DFT results

- AuCrTeSe (space group R3m): r²SCAN+rVV10 maximum on-site magnetic moment 2.94 μB, Js 0.00 T, energy by which FM order is favored over the best competing order -1 meV per magnetic atom
- NaTa(BO3)2 (space group P-3): HSE06 E_f -2.59 eV/atom
- Tl2HgBr4 (space group P4/mmm): r2SCAN E_f -0.79 eV/atom
- Sr4NiPtCu2 (space group P-6m2): r2SCAN E_f -0.27 eV/atom
- Li5NpO6 (space group C2/m): r2SCAN V/N 9.5 Å³/atom
- Na3NbO4 (space group I-42m): r2SCAN electronic dielectric constant 2.55, wavenumber of the softest optical phonon 152 cm-1, wavenumber of the highest vibrational mode at the Brillouin zone center with TO–LO splitting 816 cm-1, polar coupling factor 1/ε(∞) − 1/ε(0) 0.185
- RbNbMoO6 (space group Ima2): r2SCAN E_f -2.49 eV/atom
- Ge2Sb2Te5 (space group P3m1): r²SCAN+D4, averaged at 300 K average hole effective mass 0.40 m₀
- BaAlGeH (space group P3m1): r²SCAN+rVV10 V/N 21.2 Å³/atom; vs measured: volume = 21.32 Å³/atom (300 K, diffraction)
- Zr5Bi3Se (space group P6_3/mcm): r2SCAN density 9.44 g/cm³, formation energy ΔEcp relative to the most competing phases 37 meV atom⁻¹, cohesive energy Ec 4.87 eV/atom, density of states at the Fermi level 0.56 per eV per atom
- YMgGa (space group P-62m): r2SCAN −ε1/ε2 at 633 nm 0.09, R(633 nm) 60 %, daylight transmittance at a film thickness of 10 nm 18 %, absolute reflectance anisotropy between polarizations at 633 nm 2 points
- CsNaPdSb2 (space group Cmcm): r²SCAN+rVV10 density 5.36 g/cm³, formation energy ΔEcp relative to the most competing phases 6 meV atom⁻¹, cohesive energy Ec 2.95 eV/atom
- scheelite HoVO4: PBEsol density 6.76 g/cm³
- CuGaI4 (space group I-4): r2SCAN electronic dielectric constant 4.87
- Pd2Pt (space group Immm): PBEsol V/N 14.7 Å³/atom
- MgNiZnGe (space group F-43m): r2SCAN density 6.44 g/cm³, cohesive energy Ec 2.90 eV/atom, density of states at the Fermi level 0.264 per eV per atom